Calculated properties

When a sheet of TiSnS4 is calculated with DFT (r2SCAN), the ionization potential (IP) is 6.74 eV.
When WMoS4 (R3m) is calculated with DFT (LDA), the hole effective mass mh* harmonically averaged over directions is 0.637 m₀.
When Na2O2Pt (Immm) is measured, a = 3.119, b = 4.585, c = 9.588 Å (diffraction, on the paper's own axes). When orthorhombic Na₂O₂Pt (Immm) (+1.2% biaxial strain in the (001) plane) is calculated with DFT-PBE, the unit cell dimension a is 3.213 Å, the b is 4.698 Å, the c lattice constant is 9.504 Å, the density is 6.322 g/cm3, the average distance from each atom to its closest neighbor is 2.195 Å and the shortest O–X distance (X in the first shell) is 2.075 Å.
Measurements on Au5Sn (R32) find a volume of 17.88 Å³/atom (diffraction). We ran DFT-PBE on Au5Sn (R32) and found that its cell volume per atom is 19.1 Å3/atom.